PBE+D3(BJ) gives rhombohedral Sb2Se3 (space group R-3m) a density of 6.085 g/cm³, a mean distance to the nearest neighbour of 2.836 Å, a lattice constant a of 4.024 Å, a lattice constant c of 28.05 Å and a mean distance from the Se site to its first shell of neighbours of 2.888 Å. In experiments on Sb2Se3 (R-3m), a = 4.02 Å (film, 15 nm, RHEED). In experiments on Sb2Se3 (orthorhombic, Pnma), the density is 5.81 g/cm³ (298 K).
DFT-PBEsol predicts that hafnium tantalum oxide (HfTaO₄) (space group P4̄m2) has a density of 11.13 g/cm³, a mean distance to the nearest neighbour of 2.060 Å, a lattice constant a of 3.549 Å, a lattice constant c of 5.015 Å and a mean distance from the Ta site to its 4 nearest neighbours of 2.048 Å.
DFT-PBEsol predicts that La3Sb5O12 (space group I-43m) has a density of 5.903 g/cm³, a mean distance to the nearest neighbour of 2.050 Å, a lattice constant a of 11.11 Å and a mean distance from the La site to its 4 nearest neighbours of 2.362 Å.
DFT-PBEsol predicts that lead zinc sulfide (PbZn₄S₅) (space group I4/mmm) has a density of 5.780 g/cm³, a mean distance to the nearest neighbour of 2.454 Å, a lattice constant a of 3.761 Å, a lattice constant c of 25.55 Å and a mean distance from the Zn site to its 6 nearest neighbours of 2.605 Å.